[LDA] β-Nb2C, niobium-site scandium, 1 in every 18 substituted: near-Fermi-level density of states (DOS, window half-width ≈ 0.4 eV) = 0.564 states/eV per atom
[rev-vdW-DF2] tantalum aluminum carbide Ta3AlC2 [P63/mmc]: near-Fermi-level density of states (DOS, window half-width ≈ 0.4 eV) = 0.194 states/eV per atom
[HSE06+D3(BJ)] GeP [R3m], sheet, 1 layer: calculated minimum vertical band gap = 2.953 eV [expt.: bulk GeP (C2/m): band gap = 0.9 eV]
[r²SCAN] V-W-Ru compound V3WRu2 [Cmmm]: near-Fermi-level density of states (DOS, window half-width ≈ 0.4 eV) = 0.912 states/eV per atom
[r²SCAN] In2AlPAs2 [I-4m2], (100) surface, 8.3 Å film: valence band maximum below the vacuum level = 5.36 eV
[HSE06] Ca-Ni-Ga compound CaNi2Ga2 [P4/nmm], (100) slab, 4.1 Å slab (remark: doubtful): electron work function = 2.70 eV
[LDA] Pt5Al [Cmmm], (010) surface, 17.5 Å film: electron work function = 5.78 eV
[MVS] Y-Au-In compound YAuIn [P-62m], (10-10) slab, 19.8 Å slab: near-Fermi-level density of states (DOS, window half-width ≈ 0.2 eV) = 0.524 states/eV per atom
[HISS] Cu-Al compound Cu2Al [P-3m1], (10-10) slab, 3.6 Å slab: calculated band gap = 0.00 eV
[PBEsol] Ti-Nb-Mo-Cu compound TiNbMoCu [F-43m]: lattice parameter a = 6.238 Å, theoretical density = 8.217 g/cm^3, average nearest-neighbor distance ⟨d_NN⟩ = 2.701 Å, average distance d_avg from Cu to the 8 nearest atoms = 2.701 Å
[rMS-RPBEl] Ru-Pt-Ga compound Ru2PtGa3, (010)-oriented film, film thickness ~13 Å, {110}-oriented with respect to the parent cubic axes, Ir in place of the outermost Ru: near-Fermi-level density of states (DOS, window half-width ≈ 0.2 eV) = 0.254 states/eV per atom
[r²SCAN] ordered Mg0.4Cd0.2Hg0.4Te [C222]: volume = 34.7 A^3/atom
[LDA] Hf2SnS5Se, freestanding sheet: electron affinity χ = 5.74 eV
[PBEsol] Ti-Pd-Al compound Ti3PdAl2 [Cmmm], (100) slab, 7.6 Å slab: electron work function = 4.13 eV
[rSCAN] lead tin telluride PbSn4Te5 [C2/m], neutral lead interstitial, cell size N_atoms = 30: calculated energy separation between the highest filled and lowest empty states = 0.000 eV
[r²SCAN] Ta-W-Mo compound Ta3W3Mo [R3m], neutral tantalum vacancy (next to 2 Ta and 6 W), 28-atom cell, μ_i = μ_i(pure element): defect formation enthalpy ΔH_f = 4.03 eV
[r²SCAN] Ca2Ag7AuP4 [Pm]: theoretical density = 7.337 g/cm^3, average nearest-neighbor distance ⟨d_NN⟩ = 2.604 Å, lattice parameter a = 7.882 Å, b = 4.160 Å, c-axis lattice parameter = 7.979 Å, lattice parameter β (conventional cell) = 90.37 deg
[PBEsol] (110) FeB-type TiSi surface, 4.7 Å slab: electron work function = 4.45 eV
[MS1] tantalum tungsten titanium carbide Ta3WTi2C6 [P-1]: near-Fermi-level density of states (DOS, window half-width ≈ 0.4 eV) = 0.324 states/eV per atom
[r²SCAN] Sc-Co-Cu-Au compound Sc2Co3CuAu3 [Cm]: magnetization M = 0.41 μ_B/atom
[BEEF-vdW] platinum nickel lead oxide PtNiPb2O6 [R3], lead-site vanadium (site 2 of 2), 1 in every 6 substituted (remark: not the ground state): near-Fermi-level density of states (DOS, window half-width ≈ 0.4 eV) = 0.322 states/eV per atom, DOS spin polarization near E_F = -21.30 %, M_tot per cell = 5.212 Bohr magnetons, maximum atom-resolved spin moment = 1.448 Bohr magnetons
[PBEsol] Zr-Cu-Al compound ZrCuAl [P-6m2], (11-20) slab, 6.3 Å slab: near-Fermi-level density of states (DOS, window half-width ≈ 0.4 eV) = 0.898 states/eV per atom
[r²SCAN] delafossite AgInO2 [R-3m], Nb substituting for Ag, 1 in 7 (remark: doubtful: the moment doesn't fit the electron count, so bands are partly filled on this k-mesh): M_tot per cell = 2.572 Bohr magnetons, maximum atom-resolved spin moment = 0.994 Bohr magnetons
[r²SCAN] Ca-Co-Ga compound CaCoGa4 [Pmma], (001) slab, 6.8 Å slab: near-Fermi-level density of states (DOS, window half-width ≈ 0.2 eV) = 0.824 states/eV per atom
[r2SCAN+rVV10] KCr4O8 [I4/m], Fe substituting for Cr, 25% Fe: near-Fermi-level density of states (DOS, window half-width ≈ 0.4 eV) = 0.246 states/eV per atom, DOS spin polarization near E_F = 66.87 %, M_tot per cell = 9.002 Bohr magnetons, maximum atom-resolved spin moment = 2.148 Bohr magnetons
[LDA] beryllium zinc selenide Be2ZnSe3 [Cc], (010) slab, 5.6 Å slab: electron affinity χ = 3.86 eV
[MS-B86bl] Mg-Zr-Pt compound Mg2ZrPt3 [P4/mmm]: near-Fermi-level density of states (DOS, window half-width ≈ 0.4 eV) = 0.476 states/eV per atom
[HSE06] Pt-Ni-Al compound PtNiAl3 [P3m1], neutral aluminum vacancy (site 1 of 9), cell size N_atoms = 45: near-Fermi-level density of states (DOS, window half-width ≈ 0.4 eV) = 0.209 states/eV per atom
[PBEsol] zinc chromium aluminum selenide Zn2Cr3AlSe8 [R-3m]: volume = 20.4 A^3/atom
[MACE-MPA-0 (machine-learned potential)] GaAl2BAs4 [R3m], neutral As-on-Al antisite (site 2 of 2), 32-atom cell, from the pure elements: defect formation enthalpy ΔH_f = 1.76 eV
[HSE06] indium manganese iodide InMnI3, (110)-oriented film, thickness ≈ 8 Å, indices referred to the ordered cell, Cl substituted for the outermost I: valence band maximum below the vacuum level = 6.31 eV
[r²SCAN] Nb-Cu compound Nb3Cu [P4/nmm], neutral copper vacancy, 32-atom supercell, Cu-rich conditions: defect formation enthalpy ΔH_f = 1.52 eV